Within DFT (PBE), GeNi2Pt2Si3 (P4mm, tetragonal) ((001)-plane biaxial strain: +2%) is found to have a DOS near EF (about ±0.2 eV) of 0.285 states/eV per atom, an E(ε) − E(0) of 8.031 meV per atom and a direction-averaged in-plane stress σip (positive for tension) of 4.438 GPa.
Experimentally, Al2Cu (I4/mcm) has a Poisson's ratio of 0.34 and a Debye temperature of 402 K (single crystal, from elastic constants, pulse-echo-overlap elastic constants at 4.2 K). fluorite-type Al2Cu (Fm-3m) was studied in DFT (PBEsol), where its elastic stiffness coefficient c44 equals 65.51 GPa, its Poisson's ratio (Hill) equals 0.257, its polycrystalline P-wave velocity equals 6.599 km s⁻¹, its transverse elastic wave velocity in the polycrystal equals 3.772 km s⁻¹ and its Debye temperature from elastic constants equals 498.5 K.
CaPd5 (P6/mmm, hexagonal) was studied in DFT (PBE), where its DOS near EF (about ±0.2 eV) equals 0.935 states/eV per atom, its G_Hill equals 50.75 GPa, its E_Hill equals 132.9 GPa, its elastic stiffness coefficient c11 equals 173.6 GPa, its elastic stiffness coefficient c12 equals 80.36 GPa and its elastic stiffness coefficient c13 equals 79.88 GPa.
Within PBE+D3(BJ), Cd2PbSe3 (I-4m2, tetragonal) is found to have a minimum optical phonon frequency ω_min at the Γ point (imaginary modes negative) of 15.42 cm^-1.
A sheet of VReS4 was studied in DFT (r2SCAN), where its calculated smallest direct gap equals 1.410 eV.
Within r²SCAN+rVV10, Cu3Au3Sn2 (Amm2) is found to have a calculated VBM–CBM gap of 0.00 eV.
Within PET-OMat-S (machine-learned potential), C5Ti8 (R-3m, rhombohedral) ((0001)-plane biaxial strain: -3.6%) is found to have a volume per atom of 11.8 Å³/atom.
Within SevenNet-0 (machine-learned potential), InO3Sc (P2/m, monoclinic) is found to have a minimum optical phonon frequency ω_min at the Γ point (imaginary modes negative) of -35.58 cm^-1.